Simulation summary

orthorhombic Ru₂ScSi₂Ta (space group Pmn2₁, No. 31); DFT-PBE; density of states within about 0.4 eV of the Fermi energy 0.537 states/eV per atom
A15 triniobium aluminide (space group Pm3̄n, No. 223), Nb_Al⁰, supercell size: 32 atoms; SCAN; density of states within about 0.4 eV of the Fermi energy 1.082 states/eV per atom
InAlN2 (space group I-42d), neutral Al vacancy, 32-atom cell, from the pure elements; MACE-MPA-0 (machine-learned potential); E_f 8.8 eV
cubic PdSeTe (space group P2₁3, No. 198); DFT-r2SCAN; average volume per atom 23 Å^3/atom
zinc-blende indium(III) phosphide; revPBE+D3(BJ); Hill shear modulus 30.67 GPa; aggregate Young's modulus Y (VRH) 79.86 GPa; second-order elastic constant C11 92.93 GPa; second-order elastic constant C12 54.41 GPa; second-order elastic constant C44 41.89 GPa; polycrystalline Poisson's ratio ν (Hill average) 0.302 [experiment: shear modulus 33 GPa, Young's modulus 86 GPa, C11 102.2 GPa (zinc-blende, single crystal, 298 K, average of three measurements, ultrasound velocity), C12 56 GPa, C44 45.6 GPa, Poisson's ratio 0.369 (zincblende, 300 K, stress and strain within {111} plane; derived from measured elastic constants, ultrasonic wave velocity)]
TiS2 (space group P-3m1), sheet, 5 layers; DFT-r2SCAN; calculated E_g 0.0 eV [experiment: TiS2 (P-3m1): band gap 1.0 eV (film, 1 layer, ARPES)]
trigonal ordered Sc₀.₂₅Ga₀.₂₅Al₀.₅N (space group P3m1, No. 156), V_N⁰ (next to 3 Ga and 1 Sc), supercell size: 32 atoms; LAK (remark: doubtful); total magnetization of the cell 0.125 μB; highest spin magnetic moment among all atomic sites 0.014 μB
Ni2Ge (space group P63/mmc), (10-10) surface, 13.8 Å film; DFT (LDA); calculated E_g 0.0 eV
cubic Cu (copper) (space group Fm3̄m, No. 225); DFT-PBE; density of states within about 0.4 eV of the Fermi energy 0.295 states/eV per atom
B20 cobalt monosilicide (space group P2₁3, No. 198), V_Si⁰, Co-rich limit, 32-atom supercell; MACE-MPA-0 (machine-learned potential); E_f 0.6 eV
monoclinic ClNaO₃ (space group P2₁/m, No. 11); revTPSS (remark: doubtful: it includes the strain energy of another functional's geometry); ΔE_f -0.6 eV atom⁻¹ [experiment: ClNaO3 (P213): formation enthalpy -365.77 kJ/mol (298 K)]
cubic NaO₄Pd₃ (space group Pm3̄n, No. 223), Cd_Na, substitution level 1/4; DFT-PBE (remark: doubtful); density of states within about 0.4 eV of the Fermi energy 0.387 states/eV per atom
cubic ordered Ba₀.₅Ca₀.₅Zr₀.₅Ti₀.₅O₃ (space group F4̄3m, No. 216); LDA+U; average volume per atom 13 Å^3/atom
tetragonal Al₂As₃Ga (space group I4̄m2, No. 119), (100) facet, 4.1 Å thick film; DFT-PBE; specific surface energy 0.5 J/m²
orthorhombic CsI₃ (cesium triiodide) (space group Pnma, No. 62); DFT-HSE06; calculated minimum vertical band gap 2.842 eV [experiment: band gap 1.79 eV (single crystal)]
tetragonal FH₃Na₄ (space group P4/mmm, No. 123), (110) facet, 11.8 Å thick film; HSE06@PBE; calculated E_g 4.3 eV
ordered Sn₀.₅Ge₀.₅O₂, film with its surfaces parallel to the (100) planes, ~10 Å slab cut parallel to {110} of the tetragonal parent structure, with Te occupying the outermost O sites; DFT-PBEsol; average nearest-neighbor distance 2.045 angstrom; distance between the outermost atomic planes 11.55 angstrom; nearest-neighbor distance between a substituted site and the rest of the film 2.878 angstrom
trigonal GePdTi (space group P31m, No. 157), Al_Ge (next to 3 Pd and 6 Ti), substitution level 1/9; DFT-PBEsol; density of states within about 0.4 eV of the Fermi energy 0.701 states/eV per atom
cubic BaCl2 (space group Fm-3m), (110) surface, 15.5 Å film; PBEsol+D3(BJ); ionization potential (IP) 5.9 eV
tetragonal LiOH (lithium hydroxide) (space group P4/nmm, No. 129), two-dimensional crystal, 1L; HSE06@PBE; ionization potential (IP) 6.6 eV
tetragonal TaV₂ (space group I4₁/amd, No. 141), Hf_V, doped with 25% hafnium and biaxially strained by -1.5% in the (001) plane; DFT (LDA) (remark: doubtful: the average over energy may be far from the value at the Fermi level itself, and can even change the other way); density of states within about 0.4 eV of the Fermi energy 1.124 states/eV per atom
InN₃Sc₂, film with its surfaces parallel to the (001) planes, approx. thickness: 10 Å, orientation: {110} (parent cubic basis), substitution: Ga for outermost Sc; DFT-PBEsol; average nearest-neighbor distance 2.101 angstrom; distance between the outermost atomic planes 7.755 angstrom; nearest-neighbor distance between a substituted site and the rest of the film 2.048 angstrom
O₃Pb₄S, two-dimensional crystal; DFT-PBEsol; average nearest-neighbor distance 2.360 angstrom; distance between the outermost atomic planes 2.459 angstrom; lattice constant a 5.957 angstrom; mean nearest-neighbour (NN) distance of oxygen for a coordination number of 4 2.390 angstrom; mean nearest-neighbour (NN) distance of sulfur for a coordination number of 4 2.606 angstrom
orthorhombic ordered Mg₀.₂Cd₀.₂Zn₀.₆Se (space group Imm2, No. 44), (100) facet, 6.1 Å thick film; DFT-r2SCAN; average nearest-neighbor distance 2.455 angstrom; slab thickness between the outermost nuclei 4.545 angstrom; minimum distance between any two atoms 2.402 angstrom